Calculated properties

[r²SCAN+U] thallium manganese fluoride (TlMnF₃) in No. 221: bulk modulus B_0 = 75 GPa
[DFT (r2SCAN)] Pt3Au in P4/mmm: theoretical density = 20.50 g/cm³, decomposition energy ΔE_d (compound minus competing phases) = 12 meV atom⁻¹, atomisation energy per atom = 5.08 eV/atom, density of states at the Fermi level = 1.18 per eV per atom
[DFT (r2SCAN)] Co₃AlSi₄ in No. 166: √⟨v_F²⟩ = 5.11 10⁵ m/s, ħω_p,a = 5.11 eV, unscreened plasma frequency along b = 5.11 eV, plasma frequency along the c axis = 2.59 eV
[r²SCAN+rVV10] B₇O₂N₅F₂ in No. 4: ΔE_f = -1.91 eV/atom
[DFT (r2SCAN)] CaBAsO₅ in No. 14, neutral missing O atom, under oxygen-rich conditions: formation energy E_f = 2.11 eV
[r²SCAN+rVV10] Pb₂Bi₂₅ThAsSe₂₇ in No. 8: average volume per atom = 30.0 Å3/atom
[hybrid DFT (HSE06)] TiGeBAsO₈ in No. 144: theoretical energy band gap = 5.43 eV
[r²SCAN+U] CaYNiTaO₆ in No. 4: ΔE_f = -3.13 eV/atom
[DFT (r2SCAN)] DyTaO4 in C2/c: electronic dielectric constant = 4.32, frequency of the lowest Γ-point optical mode = 108 cm⁻¹, wavenumber of the highest vibrational mode at the Brillouin zone center with TO–LO splitting = 828 cm⁻¹; vs experimental value: DyTaO4 (M'-type fergusonite, P2/a, P2/c): electronic permittivity 4.66 (ceramic, 300 K, infrared reflectivity fit)
[r²SCAN+rVV10] In₃GaN₄(102) surface in No. 121: ionization energy = 5.48 eV
[hybrid DFT (HSE06)] ScInGa₂N₄ in No. 7: theoretical lowest direct bandgap = 3.19 eV, theoretical E_g (with SOC) = 3.18 eV
[DFT (r2SCAN)] LiCoP in No. 62: bulk modulus B_0 = 127 GPa
[the study of doping limits (r²SCAN, against HSE06's band edges)] Cu₃PSe₃S in No. 31: n-type doping limit below the conduction band minimum = 0.71 eV, p-type Fermi level limit above E_v = -0.91 eV
[r²SCAN+U] MnGa₃Al₄O₁₂ in No. 2: G-modulus = 106 GPa, Young's modulus E = 278 GPa
[DFT-PBEsol] V₂RuB₂ in No. 59: magnetic moment = 0.00 μ_B/atom
[hybrid DFT (HSE06)] CdSiN₂ in No. 33: magnetic moment = 0.00 μ_B/atom